MnNaH3 (Pm-3m, No. 221)
functional: PBE
remark: not the ground state
maximum local spin moment: 3.683 Bohr magnetons

wurtzite MgO (P63mc), +1.5% biaxial strain in the (11-20) plane
functional: SCAN
average volume per atom: 11.8 Å³/atom
experiment: unstrained MgO (Fm-3m): volume = 9.33 Å³/atom (298 K, diffraction)

Mg7SiN6 (Ibam, No. 72), -0.8% biaxial strain in the (001) plane
functional: PBE
strain-induced change in total energy: 1.183 meV atom⁻¹
mean biaxial stress (tension positive): -1.980 GPa

Cr2Mo2CN3 (P3m1, No. 156), +0.5% biaxial strain in the (10-10) plane
functional: r2SCAN
remark: doubtful
electronic DOS in a window of about ±0.2 eV centered on the Fermi energy: 0.456 states/eV per atom

HfLi8O6 (R-3, No. 148), -0.8% biaxial strain in the (0001) plane
functional: HSE06@PBE
theoretical E_gap: 7.36 eV

CoLaO3 (R-3c, No. 167)
functional: MACE-MPA-0 (machine-learned potential)
average volume per atom: 12.0 Å³/atom
experiment: CoLaO3 (Pm-3m): volume = 11.15 Å³/atom (diffraction)

β-ThAs2
functional: r2SCAN+SOC
average volume per atom: 24.2 Å³/atom
experiment: volume = 23.86 Å³/atom (diffraction)

ZnO, freestanding sheet, +3% biaxial strain in its plane
functional: HSE06@PBE
theoretical minimum direct energy gap: 4.419 eV

VInC2 (R3m, No. 160)
functional: PBEsol
unit cell dimension a: 3.404 Å
unit-cell edge length c: 16.30 Å
crystal density: 5.782 g/cm^3
mean nearest-neighbour (NN) spacing: 1.943 Å
shortest V nearest-neighbour distance: 1.792 Å
longest center-to-vertex distance in the V coordination polyhedron: 2.017 Å

WSTe (Pm, No. 6)
functional: rev-vdW-DF2
crystal density: 8.680 g/cm^3
mean nearest-neighbour (NN) spacing: 2.523 Å
unit cell dimension a: 5.766 Å
cell length b: 3.347 Å
unit-cell edge length c: 13.62 Å
cell angle beta (conventional cell): 90.09 °

K2ReF4Cl2 (P4/mmm)
functional: MACE-MPA-0 (machine-learned potential)
average volume per atom: 21.0 Å³/atom

Cu3Au-type Ni3Pt
functional: PET-OMat-S (machine-learned potential)
remark: without LO-TO splitting
highest Γ-point phonon frequency: 255 1/cm

Mn2SrBaO6 (Fm-3m, No. 225)
functional: LDA+U
remark: not the ground state
maximum local spin moment: 2.992 Bohr magnetons

Bi2MnTe4 (R-3m, No. 166), +4.5% uniaxial strain along [11-20]
functional: PBE+D3(BJ)
remark: not the ground state
total magnetic moment per atom: 0.71 Bohr magnetons per atom

C15 Zn2Hf (Fd-3m, No. 227)
functional: WC
electronic DOS in a window of about ±0.2 eV centered on the Fermi energy: 1.162 states/eV per atom

In4SeS3 (P-3m1, No. 164), P-3m1 order with 17% unlike pairs
functional: MACE-MPA-0+D3(BJ) (machine-learned potential)
average volume per atom: 28.0 Å³/atom

AlGa2N2Sb (P3m1, No. 156)
functional: PET-MAD-S 1.6 (machine-learned potential)
remark: doubtful: the cell is unstable against strain in DFT
elastic stiffness constant C44: 7.57 GPa
Hill-averaged Poisson ratio: 0.329

Al3GaCdZnO8 (R3m, No. 160), -0.75% biaxial strain in the (0001) plane
functional: HSE06@PBE
theoretical E_gap: 4.59 eV

TaW2Nb (P2/m, No. 10), -2.4% biaxial strain in the (001) plane, other dimensions held
functional: PBE
electronic DOS in a window of about ±0.2 eV centered on the Fermi energy: 0.648 states/eV per atom
Fermi-surface average of vF: 6.087 10⁵ m/s
mean biaxial stress (tension positive): -14.40 GPa

FeCoPtNi (Pmmm)
functional: WC
total magnetic moment per atom: 1.39 Bohr magnetons per atom
experiment: Fe0.25Co0.25Ni0.25Pt0.25 (alloy, Fm-3m): saturation moment per atom = 1.464 μB (magnetization isotherm at 50 K)

WTeO6 (R-3)
functional: PBEsol
remark: doubtful
smallest separation between any tungsten atom and another atom: 1.901 Å

LuIn3 (Pm-3m), on the lattice of LaIn3
functional: WC
theoretical E_gap: 0.00 eV
experiment: unstrained LuIn3 (Pm-3m): band gap = 0 eV (a metal, no gap)

CdBeSeS (Pmm2, No. 25)
functional: SevenNet-l3i5 (machine-learned potential)
formation energy: -0.71 eV atom⁻¹

HfS2, sheet, +1.5% uniaxial strain in its plane, at right angles to a shortest lattice vector
functional: HSE06
theoretical E_gap: 2.01 eV